{"formula": "Al3Fe2Mn", "sg": "Cmmm", "case": "pressure: 4 GPa", "xc": "MACE-MPA-0 (machine-learned potential)", "volume per atom [Å³/atom]": 11.8}
{"formula": "CoFe6", "sg": "R-3m", "case": "pressure: 1.5 GPa", "xc": "PBEsol", "volume per atom [Å³/atom]": 10.9}
{"formula": "La2C2P4ClF", "sg": "Pm", "xc": "N12", "volume per atom [Å³/atom]": 21.2}
{"formula": "C6H2Br2N2O", "sg": "P212121", "case": "pressure: 3 GPa", "xc": "PET-OMat-S+D3(BJ) (machine-learned potential)", "volume per atom [Å³/atom]": 12.1, "measured": "C6H2Br2N2O (P212121) at ambient pressure: volume 13.87 Å³/atom (200 K, diffraction)"}
{"formula": "Fe5Ge", "sg": "P-3m1", "xc": "PET-OMat-S (machine-learned potential)", "volume per atom [Å³/atom]": 11.7}
{"formula": "C9H11NO3", "sg": "P1", "case": "pressure: 1 GPa", "xc": "optPBE-vdW", "volume per atom [Å³/atom]": 8.7, "measured": "C9H11NO3 (P1) at ambient pressure: volume 9.32 Å³/atom (173 K, diffraction)"}
{"formula": "Zr3TiS4Se4", "sg": "P3m1", "case": "uniaxially strained by -1% along [1-100]", "xc": "rev-vdW-DF2", "volume per atom [Å³/atom]": 22.8}
{"formula": "Pt5Co", "sg": "C2/m", "case": "pressure: 16 GPa", "xc": "HSE06", "volume per atom [Å³/atom]": 14.0}